Calculated properties

InAlP2 (I-42d) / HSE06+D3 / volume: 22 A^3/atom
SrB6 (Pm-3m) / HSE06+D3 / formation energy from the elements: -0.5 eV per atom; vs measured: formation enthalpy = -50.4 kcal/mol (298 K)
xenotime YPO4 (I41/amd) / PBE0 (remark: without LO-TO splitting) / highest optical phonon frequency at Γ: 1074 cm⁻¹; vs measured: highest zone-centre phonon = 1058 cm⁻¹ (Raman)
Bi12SiO20 (I23) / HSEsol / theoretical band-gap energy: 3.6 eV; vs measured: band gap = 3.2 eV (single crystal)
CsSbSe2 (P21/c) / optB88-vdW / formation energy from the elements: -0.8 eV per atom
VAu2 (Cmcm) / HSEsol (remark: in its own antiferromagnetic order) / magnetic moment per atom: 0.0 Bohr magnetons per atom
ZrAu2 (I4/mmm) / B3LYP / formation energy from the elements: -0.6 eV per atom
tetragonal CeC2 / PET-OMat (a learned potential that was trained on PBE), at its own relaxed structure and not DFT's / formation energy from the elements: -0.2 eV per atom; vs measured: formation enthalpy = -97.1 kJ/mol (tetragonal, 298 K)
ZrS3 (P21/m) / PBE0 / formation energy from the elements: -1.4 eV per atom; vs measured: formation enthalpy = -619.8 kJ/mol (powder, assessed value from Chemical Thermodynamics of Zirconium)
NaV2O4 (C2/c) / HSE06+D3 / formation energy from the elements: -2.5 eV per atom
cubic EuTiO3 / revPBE+D3 / isotropic shear modulus: 105 GPa / effective isotropic Young modulus Y: 265 GPa / polycrystalline Poisson's ratio ν: 0.256 / c11: 344 GPa / c12: 98.9 GPa / c13: 98.9 GPa; vs measured: Young's modulus = 280 GPa (from the resonant ultrasound elastic moduli of Li et al.), C11 = 307.2 GPa (cubic perovskite, single crystal, 288 K, resonant ultrasound spectroscopy), C12 = 107.1 GPa (at 288 K, by resonant ultrasound spectroscopy, on a single crystal)
face-centered cubic Rh / optB88-vdW / volume: 14 A^3/atom; vs measured: volume = 13.75 Å³/atom (diffraction)